Computed values

crystal	symmetry	theory	result	experiment
AgCrSe2 (silver chromium diselenide)	#166	r2SCAN	bulk over shear modulus 3.80; longitudinal sound speed 3.93 km/s; transverse sound speed 1.73 km/s; mean sound speed 1.96 km/s; Debye temperature 215 K; minimum lattice thermal conductivity 0.56 W/(m K)	AgCrSe2 (R3m): longitudinal speed of sound = 3.65 km/s (at room temperature, by the ultrasonic pulse-echo method), transverse speed of sound = 1.78 km/s (at room temperature, by the ultrasonic pulse-echo method), mean speed of sound = 2.003 km/s (295 K, Debye average of pulse-echo speeds of sound), Debye temperature = 172 K (polycrystal, from elastic constants, from pulse-echo speeds of sound at room temperature)
Nb3Mn	#225	r2SCAN	plasma frequency 5.09 eV; rms Fermi velocity 4.10 ×10⁵ m/s; resistivity times mean free path 8.61 ×10⁻¹⁶ Ω m²	-